Simulation summary

SnPd2Ag3 (No. 5) was studied in PET-OMAD-S (machine-learned potential), where its V/N equals 16.6 Å^3/atom.
Within SevenNet-0 (machine-learned potential), Cr6Fe7 (No. 166) (-1% (0001) biaxial strain) is found to have a V/N of 11.2 Å^3/atom.
ZrTlAg3S4 (No. 215) (-1% (001) biaxial strain) was studied in r²SCAN, where its V/N equals 27.1 Å^3/atom.
Within GGA-PBEsol, BaSrRhGe (R3m) is found to have a V/N of 33.9 Å^3/atom.
In5Pd2Zr (No. 139) was studied in PET-OMat-S (machine-learned potential), where its V/N equals 20.6 Å^3/atom.
Ta2SnO6 (C2/c) (-2% uniaxial strain along [010]) was studied in HSE, where its V/N equals 12.9 Å^3/atom. As measured, unstrained Ta2SnO6 (Cc) has a volume of 12.85 Å³/atom (diffraction).
InCdCu2Ag2Sc2 (No. 115) was studied in r2SCAN+SOC, where its V/N equals 17.6 Å^3/atom.
Within GGA-PBEsol, Cu4I3Cl (No. 215) (-0.5% (001) biaxial strain) is found to have a V/N of 24.2 Å^3/atom.
SnNi7 (No. 225) was studied in GGA-PBEsol, where its V/N equals 11.5 Å^3/atom.
Within GGA-PBEsol, Mo5W4Nb (No. 123) (+2% uniaxial strain parallel to [001]) is found to have a V/N of 15.8 Å^3/atom.
PdTe5 (No. 12) (+2% (001) biaxial strain) was studied in r²SCAN, where its V/N equals 30.6 Å^3/atom.
Within HSE, NiCo5Ge4 (No. 6) (remark: doubtful) is found to have a V/N of 13.7 Å^3/atom.
Within r²SCAN, Ca3AsClBr2 (No. 123) is found to have a V/N of 28.9 Å^3/atom.
Ag4RhSc5 (No. 123) was studied in GGA-PBEsol, where its V/N equals 18.7 Å^3/atom.
Zn8Mn3Hf (No. 156) was studied in GGA-PBEsol, where its V/N equals 14.0 Å^3/atom.
PdIr3Sc2Si4 (No. 115) was studied in r²SCAN, where its V/N equals 15.9 Å^3/atom.
beta-Si3N4 (P63/m) was studied in r2SCAN+rVV10, where its V/N equals 10.4 Å^3/atom. Measurements on it find a volume of 10.39 Å³/atom (150 K, diffraction).
Within GGA-PBEsol, Ga2Al6N4Sb3As (Cm) is found to have a V/N of 18.1 Å^3/atom.
C4H3BrN2 (No. 14) was studied in PET-MAD-S 1.6+D3(BJ) (machine-learned potential), where its V/N equals 12.1 Å^3/atom. In the lab, it shows a volume of 12.61 Å³/atom (193 K, diffraction).
Ga2CuTa (No. 123) was studied in PET-OMat-S (machine-learned potential), where its V/N equals 15.0 Å^3/atom.
Within HSE, CoCaGe (No. 129) (external pressure of 9 GPa) is found to have a V/N of 16.9 Å^3/atom.
Within r2SCAN+D3(BJ), YLiBr4 (No. 10) (-1% uniaxial strain parallel to [010]) is found to have a V/N of 29.0 Å^3/atom.
Within rev-vdW-DF2, CdCl2 (No. 166) is found to have a V/N of 24.9 Å^3/atom. As measured, CdCl2 (R-3m) has a volume of 24.94 Å³/atom (diffraction).
PtZnF6 (No. 163) was studied in HISS, where its V/N equals 12.5 Å^3/atom. In the lab, PtZnF6 (R-3) shows a volume of 12.37 Å³/atom (diffraction).
Within DFT-LDA, Nb2SnO6 (No. 15) is found to have a V/N of 12.5 Å^3/atom. In experiments on Nb2SnO6 (C2/c), the volume is 12.87 Å³/atom (diffraction).
Within HSE06+D3, TeO2 (No. 15) is found to have a V/N of 16.0 Å^3/atom. Experimentally, TeO2 (P41212) has a volume of 14.66 Å³/atom (diffraction).
Within GGA-PBEsol, InIr3La2Si4 (No. 115) (external pressure of 1.5 GPa) is found to have a V/N of 18.1 Å^3/atom.
NbTiSb (No. 129) was studied in optB88-vdW, where its V/N equals 19.1 Å^3/atom.
HfIrSb (P4/nmm) was studied in r²SCAN, where its V/N equals 22.1 Å^3/atom.
CrB-type NbB (-2% uniaxial strain parallel to [100]) was studied in PET-OMAD-S (machine-learned potential), where its V/N equals 11.1 Å^3/atom. In experiments on unstrained NbB (Cmcm), the volume is 11.39 Å³/atom (diffraction).
Ru2PbS6 (No. 162) (external pressure of 4 GPa) was studied in MACE-MPA-0 (machine-learned potential), where its V/N equals 18.6 Å^3/atom.
SnHgAg2S2Se2 (No. 8) was studied in GGA-PBEsol, where its V/N equals 25.6 Å^3/atom.